Gd6SiS7 (R3) was studied in r²SCAN, where its density equals 6.57 g/cc, its energy relative to competing phases equals 55 meV per atom and its atomization energy per atom equals 5.63 eV atom⁻¹.

Within r2SCAN+rVV10, (H3O)Sr(HSO4)(SO4) (P-1, triclinic) is found to have a net magnetization of 0.00 μ_B/atom.

Within r2SCAN+rVV10, Th3U2Pd2Pt13 (C2/m) is found to have a density of 17.93 g/cc, an energy relative to competing phases of -2 meV per atom, an atomization energy per atom of 6.99 eV atom⁻¹ and a total density of states (TDOS) at EF of 0.19 per eV per atom.

Within r2SCAN+U, szomolnokite (FeSO4·H2O) (C2/c) is found to have a modulus of rigidity (G) of 25 GPa and a tensile modulus of 64 GPa.

Within GGA-PBE, TiCl3 (titanium trichloride) (Cmcm, orthorhombic) is found to have a net magnetization of 0.00 μ_B/atom.

Within r²SCAN, Ba2LaBiO6 (R-3, rhombohedral) is found to have a net magnetization of 0.00 μ_B/atom.

Within r2SCAN+U, Zr8Mo4O15(O2)(PO4)8 (P1, triclinic) is found to have a volume per atom of 16.4 Å³ per atom.

BaZrB2S6 (R-3, rhombohedral) was studied in HSE, where its computed electronic band gap equals 2.63 eV.

Within GGA-PBE, LuAgSn (P-62m, hexagonal) is found to have a net magnetization of 0.00 μ_B/atom.

Within r²SCAN, TiCu4Al (F-43m, cubic) is found to have a largest atomic magnetic moment of 0.60 μ_B, a volume magnetization μ0M of 0.00 T, an absolute spin polarisation at the Fermi level of 0.0 % and a ferromagnetic stabilization energy relative to the lowest competing magnetic order of -5 meV per magnetic atom.

Within r2SCAN+U, BaLaCoMnO6 (P-1) is found to have a density of 6.60 g/cc and an energy relative to competing phases of 12 meV per atom.

Mn3Fe2F12 (P2/c) was studied in r2SCAN+U, where its density equals 3.96 g/cc and its energy relative to competing phases equals 18 meV per atom.

Within HSEsol, KZnSb (P6_3/mmc, hexagonal) is found to have a ΔHf of -0.47 eV atom⁻¹.

Within r²SCAN, CaTiBi (P4/nmm) is found to have a largest atomic magnetic moment of 1.27 μ_B, a volume magnetization μ0M of 0.00 T, an absolute spin polarisation at the Fermi level of 0.0 % and a ferromagnetic stabilization energy relative to the lowest competing magnetic order of -65 meV per magnetic atom.

Within r2SCAN+U, Co2(AsO4)F (I4_1/amd, tetragonal) is found to have a net magnetization of 0.00 μ_B/atom.

NiCuSb2 (P-3m1) was studied in r²SCAN, where its net magnetization equals 0.00 μ_B/atom.

Within r²SCAN, AcCo2As2 (I4/mmm, tetragonal) is found to have a volume per atom of 18.6 Å³ per atom.

tausonite (strontium titanate) was studied in r²SCAN, where its computed smallest valence-to-conduction band separation at the same k-point equals 2.63 eV. Measurements on it find a smallest direct gap of 3.77 eV (cubic perovskite, single crystal, 300 K, spectroscopic ellipsometry).

CsHgCl3 (I4/mcm) was studied in HSE06, on r2SCAN's cells, where its HSE06 gap pressure coefficient ∂Eg/∂p equals -366.2 meV per GPa.

Li2TaN2 (P-3m1, trigonal) was studied in r²SCAN, where its density equals 8.02 g/cc, its atomization energy per atom equals 5.14 eV atom⁻¹ and its total density of states (TDOS) at EF equals 0.222 per eV per atom.

Within r2SCAN+rVV10, TlSnF3 (Cmcm, orthorhombic) is found to have a net magnetization of 0.00 μ_B/atom.

Within r2SCAN+U, K2Ti2F9 (P1) is found to have a largest atomic magnetic moment of 0.64 μ_B, a volume magnetization μ0M of 0.06 T and a ferromagnetic stabilization energy relative to the lowest competing magnetic order of 0.0 meV per magnetic atom.

Within HSE, Cs2HgPdCl6 (I4/mmm, tetragonal) is found to have a computed electronic band gap of 2.15 eV.

Mn3FeTe4 (I-42m) was studied in r2SCAN+rVV10, where its computed electronic band gap equals 0.64 eV.

Sr2HfSiO6 (Fm-3m, cubic) was studied in r²SCAN, where its net magnetization equals 0.00 μ_B/atom.

ε-FeSi-type nickel monosilicide was studied in r²SCAN, where its volume per atom equals 11.1 Å³ per atom. In experiments on NiSi (Pnma), the volume is 12.09 Å³/atom (diffraction).

Within r²SCAN, LaCu3Te3 (R-3, rhombohedral) is found to have a computed electronic band gap of 0.88 eV.

AgFeCr4S8 (F-43m, cubic) was studied in r²SCAN, where its density equals 4.09 g/cc, its energy relative to competing phases equals -24 meV per atom and its atomization energy per atom equals 4.12 eV atom⁻¹.

Ba2Mn2BiAs3 (Imm2, orthorhombic) was studied in r²SCAN, where its density equals 6.20 g/cc.

Within GGA-PBE, LaNi4Sn2 (I4/mcm) is found to have a net magnetization of 0.00 μ_B/atom.

Within r2SCAN+rVV10, LuO(OH) (lutetium oxyhydroxide) (Pmn2_1, orthorhombic) is found to have a density of 8.04 g/cc, an energy relative to competing phases of 34 meV per atom and an atomization energy per atom of 6.01 eV atom⁻¹.

Cs2Sn2Se2S3 (R3, rhombohedral) was studied in HSE, where its computed smallest valence-to-conduction band separation at the same k-point equals 2.50 eV.